Computed values

Compound & Space group & Case & expt. & Functional & Remark & Result \\
\hline
rutile GeO₂ & P4₂/mnm & neutral H interstitial defect (Hᵢ), 24-atom cell, O-rich & - & r2SCAN+rVV10 & doubtful: it includes the strain energy of another functional's geometry & defect formation enthalpy ΔHf 2.33 eV \\
theta-Al₂O₃(100) surface & C2/m & 22.9 Å film & - & PBE+D3(BJ) & - & ionization energy 6.99 eV \\
ordered Sn₀.₂₅Si₁.₂₅Ge₀.₅C & P3m1 & neutral vacant Ge site (Va_Ge) (3-fold site), 48-atom cell, from the pure elements & - & SevenNet-l3i5 (machine-learned potential) & doubtful: it relaxed to a cell whose proportions differ from the given one's by over 8% & defect formation enthalpy ΔHf -0.84 eV \\
rhombohedral Sb₂Te₃ & - & - & volume 31.97 Å³/atom (302 K, diffraction) & LDA & - & mean atomic volume 30.7 Å3/atom \\
SnBiSbTe₄ & R3m & 2D sheet, 2 layers & - & rev-vdW-DF2 & - & mean nearest-neighbor separation 3.060 angstrom; height difference Δz between the highest and lowest atoms 25.49 angstrom; mean spacing of neighbouring layers 14.12 angstrom \\
CdI2-type HfS₂ & - & 2D sheet, 2 layers & - & PBE+D3(BJ) & - & calculated Eg^dir 2.017 eV \\
Ga₃SbAs₂(112̄0) surface & P3m1 & 8.4 Å film & - & PBE & - & CBM depth below vacuum 3.92 eV \\
Y2LaScSi4O14 & C2 & - & - & LDA & - & formation energy from the elements -3.57 eV atom⁻¹ \\